Computed values

Task: estimate the PBEsol result for TaYN2O (Pmc2_1).
Answer: static dielectric constant κ 42.9

Q: What does PET-MAD-S 1.6 (machine-learned potential) give for Zn3RuCa2 (R-3m)?
A: The enthalpy of formation is -0.29 eV per atom.

Q: What does HSE06 give for CdCu2SiS2Se2 (Fmm2) (at 0.5 GPa)?
A: The wavenumber of the lowest-lying optical phonon at the Brillouin zone centre (negative if imaginary) is 54.01 1/cm.

Q: What does PBEsol give for ordered SnS0.5Se1.5 (C2)?
A: The vt (polycrystal) is 1.269 km/s and the Debye temperature (elastic) is 135.7 K.

Q: What does r²SCAN give for Hf3Si2 (P4/mbm) (-2% biaxial strain in the (110) plane)?
A: The N(E) within ~0.2 eV of EF is 0.638 states/eV per atom, the strain energy Es is 13.33 meV atom⁻¹ and the ⟨σ∥⟩ (tension positive) is -6.004 GPa.

Task: estimate the PET-MAD-S 1.6 (machine-learned potential) result for PdTiGeSi (Pmn2_1).
Answer: G_Hill 43.80 GPa, Young's modulus (Voigt–Reuss–Hill average) 117.0 GPa, Voigt-Reuss-Hill Poisson ratio ν_VRH 0.336, longitudinal wave velocity of the polycrystalline aggregate 5.177 km/s, vt (polycrystal) 2.573 km/s and Debye temperature (elastic) 341.2 K

Task: estimate the LDA result for InPd3 (Pm-3m) (+1% uniaxial strain along [001]).
Answer: N(E) within ~0.2 eV of EF 0.808 states/eV per atom, average band velocity magnitude at EF 3.600 10⁵ m/s, strain energy Es 0.310 meV atom⁻¹ and tension-positive uniaxial stress 0.688 GPa

Task: estimate the MACE-MPA-0 (machine-learned potential) result for Ga4B2As3Sb3 (P3m1).
Answer: wavenumber of the lowest-lying optical phonon at the Brillouin zone centre (negative if imaginary) 28.78 1/cm

Task: estimate the HSE12+SOC result for Y2NBi (P4/nmm) (-2% biaxial strain in the (110) plane).
Answer: cell volume per atom 22.4 Å³ per atom

Measurements on La2S3 (Pnma) find a volume of 25.78 Å³/atom (diffraction).
Task: estimate the optB88-vdW result for lanthanum sesquisulfide (R-3c).
Answer: cell volume per atom 29.8 Å³ per atom

Task: estimate the PBEsol result for Ag2ZnI4 (I-4).
Answer: electron band mass 0.21 m_0

Q: What does HSE06 give for Hf3Ni2Ga (P4/mmm) (remark: without LO-TO splitting)?
A: The highest-frequency Γ mode without LO–TO splitting is 186 1/cm.

Task: estimate the r²SCAN result for NiIrFeNb (P2/m).
Answer: calculated density 12.39 g/cc, average nearest-neighbor distance 2.661 Å and mean separation ⟨d⟩ between niobium and its 12 closest neighbors 2.666 Å

Q: What does PBEsol give for GaAgSc (Imm2)?
A: The cell volume per atom is 18.0 Å³ per atom.

Task: estimate the SevenNet-l3i5 (machine-learned potential) result for Al4PdCu3Zr4 (P2/m).
Answer: cell volume per atom 16.7 Å³ per atom

Q: What does SevenNet-l3i5 (machine-learned potential) give for Lu3RhNi2 (P4/mmm)?
A: The elastic stiffness c44 is 20.43 GPa, the Voigt-Reuss-Hill Poisson ratio ν_VRH is 0.381, the longitudinal wave velocity of the polycrystalline aggregate is 3.479 km/s, the vt (polycrystal) is 1.527 km/s and the Debye temperature (elastic) is 194.4 K.

Q: What does HSE06 give for In2Ru2LaC (P4/mmm)?
A: The enthalpy of formation is -0.27 eV per atom.

Q: What does r²SCAN give for ordered GaP0.2As0.2Sb0.6 (R3m) (-1.6% biaxial strain in the (10-10) plane)?
A: The cell volume per atom is 25.3 Å³ per atom.

Task: estimate the HSE06 result for AuNb3Ta (Cmmm).
Answer: N(E) within ~0.4 eV of EF 0.757 states/eV per atom and mixing enthalpy with respect to Fmmm Ta4Au and Fmmm Nb4Au -10.11 meV atom⁻¹

As measured, CsCdCl3 (Pm-3m) has a volume of 28.12 Å³/atom (diffraction).
Q: What does r2SCAN-L give for cesium cadmium chloride (P6_3/mmc)?
A: The cell volume per atom is 29.9 Å³ per atom.

Task: estimate the PBEsol result for InAl2Sn (Fm-3m).
Answer: wavenumber of the lowest-lying optical phonon at the Brillouin zone centre (negative if imaginary) 94.79 1/cm

Experiment gives BaSi2 (Pnma) a formation enthalpy of -36.6 kcal/mol (298 K).
Q: What does r2SCAN+D3(BJ) give for barium disilicide (P6_3mc) (remark: doubtful: it includes the strain energy of another functional's geometry)?
A: The enthalpy of formation is -0.37 eV per atom.

Q: What does r²SCAN give for AlBiO2S (P4mm)?
A: The wavenumber of the lowest-lying optical phonon at the Brillouin zone centre (negative if imaginary) is 127.7 1/cm.

Task: estimate the r2SCAN+D4 result for CuAu2SbSe4 (I-42m).
Answer: cell volume per atom 25.1 Å³ per atom

Task: estimate the HSE06 result for ordered Cs0.75Rb0.25I (Cmmm) (on the lattice of Cs3RbBr4).
Answer: theoretical direct gap Eg,dir 5.161 eV

Q: What does PBEsol give for PbBaTe2 (R3m)?
A: The wavenumber of the lowest-lying optical phonon at the Brillouin zone centre (negative if imaginary) is 48.49 1/cm, the isotropic average of the lattice thermal conductivity tensor at 300 K is 1.232 W/m·K, the phonon thermal conductivity κph in the plane normal to c at 300 K is 1.152 W/m·K, the lattice thermal conductivity in the c direction at 300 K is 1.394 W/m·K and the isotopically pure lattice thermal conductivity κ_pure at 300 K, averaged over x, y and z is 1.236 W/m·K.

Q: What does HSE06 give for HfZr2S6 (C2/m)?
A: The theoretical energy gap is 1.73 eV.

Q: What does PET-OMAD-S (machine-learned potential) give for Bi2SnCd (I-42d)?
A: The K0 is 36 GPa.

Task: estimate the MVS result for ZnPbSSe (P3m1).
Answer: hole effective mass (harmonic mean over directions) 0.791 m_0

Task: estimate the HSE06 result for SnGe4Si (Imm2) (at 3 GPa).
Answer: cell volume per atom 23.3 Å³ per atom

Task: estimate the PET-OMAD-S (machine-learned potential) result for ZnCs4Sb2 (R-3m).
Answer: K0 12 GPa

Task: estimate the HSE06+D3(BJ) result for SnGaSe3 (P-31m) (-0.75% biaxial strain in the (0001) plane).
Answer: theoretical direct gap Eg,dir 1.121 eV, strain energy Es 1.377 meV atom⁻¹ and ⟨σ∥⟩ (tension positive) -1.196 GPa